Calculated properties

When InSe (C2/m) (-1.5% uniaxial strain along [001]) is calculated with r²SCAN+D3(BJ) (remark: doubtful: it relaxed to a cell whose proportions differ from the given one's by over 8%; without LO-TO splitting), the ω_max(Γ) is 221 cm⁻¹. In the lab, unstrained InSe (gamma (layered), R3m) shows a highest zone-centre phonon of 227 cm⁻¹ (Raman). We ran PET-MAD-S 1.6 (machine-learned potential) on Mo4ZnAlC2 (P-6m2, No. 187) and found that its elastic stiffness c44 is 110.5 GPa, its polycrystalline Poisson's ratio ν (Hill average) is 0.259, its longitudinal wave velocity of the polycrystalline aggregate is 6.110 km s⁻¹, its S-wave velocity of the polycrystalline material is 3.483 km s⁻¹ and its elastic-constant Debye temperature TD is 485.5 K. When PbGe3 (R3m, No. 160) is calculated with LDA, the elastic stiffness c33 is 113.0 GPa, the elastic stiffness c44 is 31.81 GPa, the polycrystalline Poisson's ratio ν (Hill average) is 0.246, the longitudinal wave velocity of the polycrystalline aggregate is 3.855 km s⁻¹, the S-wave velocity of the polycrystalline material is 2.237 km s⁻¹ and the elastic-constant Debye temperature TD is 251.1 K. We ran AM05 on Mn3Si (Fm-3m) and found that its magnetization M is 0.28 μB/atom. When CdCN2 (R-3m, No. 166) (+0.5% (0001) biaxial strain) is calculated with rev-vdW-DF2, the energy difference ΔE with respect to the unstrained lattice is 0.259 meV per atom and the average of the two in-plane principal stresses (tension taken as positive) is 0.611 GPa. When Cu2Sc2SeSTe2 (C2, No. 5) (constrained to the Cu2Ga2SeSTe2 lattice) is calculated with MACE-MPA-0+D3(BJ) (machine-learned potential), the frequency of the lowest Γ-point optical mode (negative values denote imaginary frequencies) is 44.34 cm⁻¹. We ran LDA on PtS2 (P6_3mc, No. 186) (remark: without LO-TO splitting) and found that its ω_max(Γ) is 352 cm⁻¹. In the lab, PtS2 (P-3m1) shows a highest zone-centre phonon of 343 cm⁻¹ (film, Raman). We ran r2SCAN on L12 Fe3Ga (Pm-3m, No. 221) and found that its density of states N(E) averaged over approximately EF ± 0.2 eV is 0.388 states/eV per atom, its mean carrier speed at the Fermi energy is 3.610 10⁵ m/s, its spin polarization near the Fermi level is -42.89 % and its largest local spin magnetic moment μ_spin is 2.586 Bohr magnetons. Measurements on Fe3Ga (Fm-3m) find an ordered moment of 2.5 μB (for Fe).